CoHf4Ru3 (No. 47), +1% equibiaxial strain in (001) by GGA-PBEsol => lattice constant a 3.218 Å, lattice constant b 4.547 Å, lattice constant c 8.900 Å, density 13.72 g/cm³, mean distance to the nearest neighbour 2.733 Å, shortest distance from Co to its first shell of neighbours 2.710 Å
As2Bi3Ga3In2 (No. 44) by r²SCAN => lattice constant a 4.404 Å, lattice constant b 4.415 Å, lattice constant c 31.39 Å, density 6.615 g/cm³, mean distance to the nearest neighbour 2.667 Å, shortest distance from In to its first shell of neighbours 2.671 Å
As3B5PSb (No. 160), +1% equibiaxial strain in (0001) by r²SCAN => lattice constant a 3.455 Å, lattice constant c 41.85 Å, density 4.969 g/cm³, mean distance to the nearest neighbour 2.059 Å, shortest distance from P to its first shell of neighbours 1.953 Å, longest distance from P to its first shell of neighbours 2.087 Å
Ba3MoO6 (No. 12) by HSE => lattice constant a 10.48 Å, lattice constant b 6.089 Å, lattice constant c 6.280 Å, density 5.992 g/cm³, mean distance to the nearest neighbour 2.135 Å, β of the conventional cell 123.3 °
C3H6N8O6 (P-1) by r2SCAN+D3(BJ) => lattice constant a 6.269 Å, lattice constant c 10.28 Å, density 1.848 g/cm³, mean distance to the nearest neighbour 1.162 Å, shortest distance from C to its first shell of neighbours 1.078 Å, longest distance from C to its first shell of neighbours 1.420 Å [experiment: a = 6.401, b = 7.644, c = 10.107 Å (single crystal, 298 K, single-crystal X-ray diffraction, on the paper's own axes)]
Sb4Te3 (No. 166) by r2SCAN+D3(BJ) => lattice constant a 4.298 Å, lattice constant c 84.22 Å, density 6.431 g/cm³, mean distance to the nearest neighbour 2.999 Å [experiment: a = 4.275, c = 83.564 Å (293 K, diffraction)]
CoFe3Ni2Pt2 (No. 47), +0.75% axial strain in the [100] direction by GGA-PBEsol => lattice constant a 3.681 Å, lattice constant b 3.662 Å, lattice constant c 7.147 Å, density 12.65 g/cm³, mean distance to the nearest neighbour 2.550 Å, shortest distance from Fe to its first shell of neighbours 2.539 Å
bcc Sn (Im-3m) by r²SCAN => lattice constant a 3.774 Å, density 7.337 g/cm³, mean distance to the nearest neighbour 3.268 Å, shortest distance from Sn to its first shell of neighbours 3.268 Å, longest distance from Sn to its first shell of neighbours 3.268 Å [experiment: Sn (white tin (tetragonal), I41/amd): density = 7.31 g/cm³]
triclinic CaGe2O5, +3% equibiaxial strain in (010) by HSE => lattice constant a 5.618 Å, lattice constant b 5.475 Å, lattice constant c 7.108 Å, density 4.614 g/cm³, mean distance to the nearest neighbour 1.852 Å, shortest distance from Ca to its first shell of neighbours 2.307 Å [experiment: CaGe2O5 (P-1): c = 6.862 Å (powder X-ray diffraction, on the paper's own axes); unstrained CaGe2O5 (phase not stated): density = 4.86 g/cm³]
AgAuK2P2Rb2 (No. 6), +1.5% equibiaxial strain in (010) by HSE => lattice constant a 6.452 Å, lattice constant b 12.24 Å, lattice constant c 6.455 Å, density 4.162 g/cm³, mean distance to the nearest neighbour 2.947 Å, shortest distance from Ag to its first shell of neighbours 2.451 Å
Mg2Pb2SSe3 (P3m1) by HSE => lattice constant a 4.307 Å, lattice constant c 15.55 Å, density 4.867 g/cm³, mean distance to the nearest neighbour 2.667 Å
C22F14 (P21/c), -2% biaxial strain in the (010) plane by HSE06+D3 => lattice constant a 15.10 Å, lattice constant b 4.674 Å, lattice constant c 11.36 Å, density 2.196 g/cm³, mean distance to the nearest neighbour 1.345 Å, shortest distance from F to its first shell of neighbours 1.325 Å [experiment: C22F14 (P21/c): a = 15.51, b = 4.49, c = 11.449 Å (single crystal, single-crystal diffraction, on the paper's own axes)]
Te (tellurium) (No. 76) by rev-vdW-DF2 (remark: doubtful) => lattice constant a 4.299 Å
Al2RuTi (No. 216) by HSE => lattice constant a 6.090 Å, density 5.967 g/cm³, mean distance to the nearest neighbour 2.637 Å, shortest distance from Ti to its first shell of neighbours 2.637 Å, longest distance from Ti to its first shell of neighbours 2.637 Å
C6H5FN2 (No. 2), under 3 GPa pressure by r2SCAN+D3(BJ) => lattice constant a 5.608 Å, lattice constant b 6.522 Å, lattice constant c 7.627 Å, density 1.714 g/cm³, mean distance to the nearest neighbour 1.124 Å, shortest distance from N to its first shell of neighbours 1.152 Å
Au4BiIn2Sb (No. 38), -0.8% axial strain in the [010] direction by r²SCAN => lattice constant a 16.88 Å, lattice constant b 3.933 Å, lattice constant c 10.79 Å, density 12.51 g/cm³, mean distance to the nearest neighbour 2.838 Å, shortest distance from In to its first shell of neighbours 2.846 Å
Ge3Hf5 (No. 193), -1.5% equibiaxial strain in (0001) by r²SCAN => lattice constant a 7.824 Å, lattice constant c 5.562 Å, density 12.51 g/cm³, mean distance to the nearest neighbour 2.707 Å, shortest distance from Ge to its first shell of neighbours 2.682 Å, longest distance from Ge to its first shell of neighbours 3.268 Å [experiment: unstrained Ge3Hf5 (P63/mcm): a = 7.938, c = 5.549 Å]
BeSe4Zn3 (No. 215) by HSE => lattice constant a 5.562 Å, density 5.029 g/cm³, mean distance to the nearest neighbour 2.340 Å, shortest distance from Se to its first shell of neighbours 2.269 Å, longest distance from Se to its first shell of neighbours 2.458 Å
TaMo6 (Fmmm) by r²SCAN => lattice constant a 3.168 Å, lattice constant b 4.496 Å, lattice constant c 31.30 Å, density 11.27 g/cm³, mean distance to the nearest neighbour 2.720 Å
CrAs2 (chromium diarsenide) (No. 34), under 10 GPa pressure by r²SCAN => lattice constant a 5.313 Å, lattice constant b 6.193 Å, lattice constant c 2.966 Å, density 6.869 g/cm³, mean distance to the nearest neighbour 2.412 Å, shortest distance from As to its first shell of neighbours 2.405 Å
BaGeRhSr (No. 160) by r²SCAN => lattice constant a 4.340 Å, lattice constant c 25.90 Å, density 4.723 g/cm³, mean distance to the nearest neighbour 2.884 Å
Au2YZn5 (No. 71), -0.75% equibiaxial strain in (001) by r²SCAN => lattice constant a 3.695 Å, lattice constant b 7.417 Å, lattice constant c 10.21 Å, density 9.608 g/cm³, mean distance to the nearest neighbour 2.634 Å, shortest distance from Au to its first shell of neighbours 2.558 Å
NiV7 (No. 229) by r²SCAN => lattice constant a 5.890 Å, density 6.749 g/cm³, mean distance to the nearest neighbour 2.550 Å
wurtzite lithium bromide, under 3 GPa pressure by GGA-PBEsol => lattice constant a 3.993 Å, lattice constant c 6.342 Å, density 3.294 g/cm³, mean distance to the nearest neighbour 2.421 Å, shortest distance from Br to its first shell of neighbours 2.421 Å, longest distance from Br to its first shell of neighbours 2.430 Å [experiment: LiBr (Fm-3m) at ambient pressure: density = 3.47 g/cm³ (given as specific gravity)]